First-principles data

[DFT-r2SCAN] Hg in P6/mmm, No. 191: pressure coefficient of the highest-frequency mode = 7.5 cm-1/GPa, −∂ln ν/∂ln V for the topmost phonon mode = 2.40, γ_min for phonon modes with ω ≥ 50 cm-1 = 2.4, bulk modulus = 19 GPa [measured: Hg (solid, R-3m): bulk modulus = 38 GPa]
[r2SCAN + SOC] V2Ca2BaO8 in R-3, No. 148, holes in the valence band (remark: The holes are so heavy that they may hop rather than move in bands, which the calculation assumes): Seebeck coefficient S at T = 300 K and doping concentration 1e+18 cm⁻³ = 823 μV K⁻¹, Seebeck coefficient S at T = 300 K and doping concentration 1e+19 cm⁻³ = 625 μV K⁻¹, Seebeck coefficient S at T = 300 K and doping concentration 1e+20 cm⁻³ = 426 μV K⁻¹, Seebeck coefficient S at T = 300 K and doping concentration 1e+21 cm⁻³ = 228 μV K⁻¹
[DFT-r2SCAN] CdBaPF in P4/nmm, No. 129, at 300 kelvin: grain-interior phonon thermal conductivity parallel to a at 100 nm grain size = 3.5 W/(m K), phonon thermal conductivity in the b direction inside one 100 nm grain = 3.5 W/(m K), lattice thermal conductivity along the c axis within a single 100 nm grain = 1.6 W/(m K)
[r2SCAN + SOC] MoO2Br2 in Cc, No. 9, holes in the valence band (remark: The undoped crystal's own electrons and holes change the coefficient by 10 μV/K or more up to 10¹⁸ per cm³ at 900 K, and the second set's often at heavier doping and lower temperature too. Those values hang on the gap, and on giving electrons and holes the same relaxation time. r2SCAN usually makes a gap too narrow. HSE06 gives these bands a gap of 1.98 eV): maximum PF/τ at 300 K = 12 ×10¹⁰ W/(m K² s), maximum PF/τ at 600 K = 28 ×10¹⁰ W/(m K² s), maximum PF/τ at 900 K = 36 ×10¹⁰ W/(m K² s)
[DFT-r2SCAN] zircon-type CrEuO4: V/N = 14 Å³/atom [measured: volume = 13.76 Å³/atom (diffraction)]
[DFT-r2SCAN] MoCu2O4 in Fddd, No. 70: electronic dielectric constant = 5.67, ionic dielectric constant = 2.47, refractive index n = 2.38, birefringence = 0.099, sub-bandgap reflectance = 0.167, high-frequency polarizability α∞ = 14.9 Å³ per formula unit
[DFT-r2SCAN] Sn4Ni3 in R-3m, No. 166: average phonon frequency of the Ni atoms = 176 cm-1, average phonon frequency of the Sn atoms = 122 cm-1
[HSE06 + SOC] MgNa3HP2O8 in P-1, No. 2, electrons in the conduction band: maximum PF/τ at 300 K = 2.9 ×10¹⁰ W/(m K² s), maximum PF/τ at 600 K = 8.1 ×10¹⁰ W/(m K² s), maximum PF/τ at 900 K = 15 ×10¹⁰ W/(m K² s)
[DFT-r2SCAN] SnHfO4 in Cmmm, No. 65, at 300 kelvin: cubic anharmonic force as a percentage of the harmonic force at classical thermal displacements = 13, four-phonon scattering as a percentage of all scattering of heat-carrying phonons = 4, percentage contribution of tunneling to thermal conductivity = 1
[r2SCAN+U] AlNiAgF6 in P-31c, No. 163, at 600 kelvin: median speed of the phonons responsible for heat conduction along the easiest heat-flow direction = 1.6 km/s, median heat-carrier lifetime in the most thermally conductive direction = 1.4 ps
[HSE06 + SOC] Sr6TeSe3S2 in C2/m, No. 12, electrons in the conduction band: Seebeck coefficient S at T = 300 K and doping concentration 1e+18 cm⁻³ = -484 μV K⁻¹, Seebeck coefficient S at T = 300 K and doping concentration 1e+19 cm⁻³ = -289 μV K⁻¹, Seebeck coefficient S at T = 300 K and doping concentration 1e+20 cm⁻³ = -119 μV K⁻¹, Seebeck coefficient S at T = 300 K and doping concentration 1e+21 cm⁻³ = -25 μV K⁻¹
[DFT-r2SCAN] Al2CaSr2P4 in C2/m, No. 12: vib. free energy (50 K) = 40 meV/atom, vib. free energy (100 K) = 37 meV/atom, vib. free energy (200 K) = 22 meV/atom, vib. free energy (298 K) = -3 meV/atom, vib. free energy (600 K) = -120 meV/atom, vib. free energy (1000 K) = -335 meV/atom
[DFT-r2SCAN] Pt2RbS3 in R-3m, No. 166: average self-force constant of Rb = 22 N/m, average self-force constant of Pt = 265 N/m, average self-force constant of S = 176 N/m
[r2SCAN + SOC] B2 TiOs in Pm-3m, electrons (remark: The undoped crystal's own electrons and holes change the coefficient by 10 μV/K or more up to 10²¹ per cm³ at 300 K, up to 10²¹ at 600 K and up to 10²¹ at 900 K, and the second set's often at heavier doping and lower temperature too. Those values, of which some even have their sign reversed, hang on the overlap, and on giving electrons and holes the same relaxation time. HSE06 gives these bands no gap): Seebeck coefficient S at T = 300 K and doping concentration 1e+18 cm⁻³ = 3 μV K⁻¹, Seebeck coefficient S at T = 300 K and doping concentration 1e+19 cm⁻³ = 3 μV K⁻¹, Seebeck coefficient S at T = 300 K and doping concentration 1e+20 cm⁻³ = 3 μV K⁻¹, Seebeck coefficient S at T = 300 K and doping concentration 1e+21 cm⁻³ = 2 μV K⁻¹
[DFT-r2SCAN] ordered ZnSe0.5S0.5 in P3m1, No. 156, at 600 kelvin: phonon thermal conductivity along the a axis = 7.6 W/(m K), κ_lat (b axis) = 7.6 W/(m K), lattice thermal conductivity along [001] = 7.7 W/(m K)
[r2SCAN + SOC] Sr3MgPtO6 in R-3c, holes (remark: The holes are so heavy that they may hop rather than move in bands, which the calculation assumes): Seebeck coefficient S at T = 600 K and doping concentration 1e+18 cm⁻³ = 784 μV K⁻¹, Seebeck coefficient S at T = 600 K and doping concentration 1e+19 cm⁻³ = 586 μV K⁻¹, Seebeck coefficient S at T = 600 K and doping concentration 1e+20 cm⁻³ = 387 μV K⁻¹, Seebeck coefficient S at T = 600 K and doping concentration 1e+21 cm⁻³ = 184 μV K⁻¹
[DFT-r2SCAN] GaCuTeS in Cc, No. 9 (remark: signs depend on the cell's orientation): ionic part of the EO coefficient r23 = -0.52 pm/V, ionic part of the EO coefficient r42 = -0.58 pm/V, ionic part of the EO coefficient r51 = 0.62 pm/V, ionic part of the EO coefficient r13 = 0.45 pm/V, ionic part of the EO coefficient r53 = 0.66 pm/V, ionic part of the EO coefficient r31 = -0.34 pm/V
[r2SCAN+rVV10] KPrSiS4 in P21, at 600 K: median free path of the heat carriers = 6.4 nm, median vg of heat-carrying phonons = 2.0 km/s, τ_median of heat-conducting phonons = 3.0 ps
[r2SCAN + SOC] Zr2Ni2GaBi in I-42d, holes (remark: The undoped crystal's own electrons and holes change the coefficient by 10 μV/K or more up to 10¹⁹ per cm³ at 600 K and up to 10²⁰ at 900 K, and the second set's often at heavier doping and lower temperature too. Those values, of which some even have their sign reversed, hang on the gap, and on giving electrons and holes the same relaxation time. HSE06 gives these bands a gap of 0.60 eV): Seebeck coefficient S at T = 900 K and doping concentration 1e+18 cm⁻³ = -182 μV K⁻¹, Seebeck coefficient S at T = 900 K and doping concentration 1e+19 cm⁻³ = 13 μV K⁻¹, Seebeck coefficient S at T = 900 K and doping concentration 1e+20 cm⁻³ = 357 μV K⁻¹, Seebeck coefficient S at T = 900 K and doping concentration 1e+21 cm⁻³ = 190 μV K⁻¹
[DFT-r2SCAN] CuZn2(PO4)2 in P-1: average self-force constant of Cu = 222 N/m, average self-force constant of Zn = 153 N/m, average self-force constant of P = 980 N/m, average self-force constant of O = 346 N/m
[r2SCAN + SOC] MgZn2BeO4 in I-42m, electrons: maximum PF/τ at 300 K = 2.3 ×10¹⁰ W/(m K² s), maximum PF/τ at 600 K = 6.5 ×10¹⁰ W/(m K² s), maximum PF/τ at 900 K = 12 ×10¹⁰ W/(m K² s)
[DFT-r2SCAN] MoCuO4 in P-1, No. 2: vib. free energy (50 K) = 71 meV/atom, vib. free energy (100 K) = 70 meV/atom, vib. free energy (200 K) = 60 meV/atom, vib. free energy (298 K) = 44 meV/atom, vib. free energy (600 K) = -42 meV/atom, vib. free energy (1000 K) = -210 meV/atom
[DFT-r2SCAN] CdAs in Pbca (remark: without LO-TO splitting): highest phonon wavenumber at q = 0 (without LO–TO splitting) = 242 cm-1
[DFT-r2SCAN] Ta4Li2O11 in R-3c, No. 167: isochoric specific heat capacity (298 K) = 0.349 J/g·K
[HSE06 + SOC] In2HgS4 thiospinel, electrons in the conduction band: Seebeck coefficient S at T = 600 K and doping concentration 1e+18 cm⁻³ = -299 μV K⁻¹, Seebeck coefficient S at T = 600 K and doping concentration 1e+19 cm⁻³ = -127 μV K⁻¹
[DFT-r2SCAN] Cd2SrP2 in P-3m1, No. 164, at 300 kelvin: cubic anharmonic force as a percentage of the harmonic force at classical thermal displacements = 22, four-phonon scattering as a percentage of all scattering of heat-carrying phonons = 13, percentage contribution of tunneling to thermal conductivity = 2
[DFT-r2SCAN] CsCl-type RuTi, Ti 2p core electrons, reference: titanium, in space group 194: XPS binding energy referenced to EF = 454.50 eV, BE shift = 0.70 eV, initial-state contribution to the core-level shift = 0.44 eV, screening contribution to ΔEB = 0.26 eV
[DFT-r2SCAN] SnZnO2 in C2/m, No. 12: isochoric specific heat capacity (298 K) = 0.388 J/g·K
[DFT-r2SCAN] orthorhombic FeMnP in Pnma, No. 62: mean phonon frequency = 267 cm-1, Debye temperature ΘD based on the mean phonon frequency ⟨ω⟩ = 512 K, widest phononic band gap = 26 cm-1, E_ZPE = 49.6 meV/atom, isochoric specific heat capacity (298 K) = 0.455 J/g·K
[r2SCAN+rVV10] ordered Hg0.125Cd0.875Te in F-43m, No. 216, at 300 kelvin: median free path of the heat carriers = 35 nm, median vg of heat-carrying phonons = 1.3 km/s, τ_median of heat-conducting phonons = 19 ps
[r2SCAN + SOC] InBa2O3F in P4/nmm, No. 129, holes in the valence band: Seebeck coefficient S at T = 300 K and doping concentration 1e+18 cm⁻³ = 558 μV K⁻¹, Seebeck coefficient S at T = 300 K and doping concentration 1e+19 cm⁻³ = 360 μV K⁻¹, Seebeck coefficient S at T = 300 K and doping concentration 1e+20 cm⁻³ = 162 μV K⁻¹, Seebeck coefficient S at T = 300 K and doping concentration 1e+21 cm⁻³ = 25 μV K⁻¹
[DFT-r2SCAN] PdMg2La in Cmcm, No. 63: vib. free energy (50 K) = 26 meV/atom, vib. free energy (100 K) = 21 meV/atom, vib. free energy (200 K) = -2 meV/atom, vib. free energy (298 K) = -35 meV/atom, vib. free energy (600 K) = -183 meV/atom, vib. free energy (1000 K) = -438 meV/atom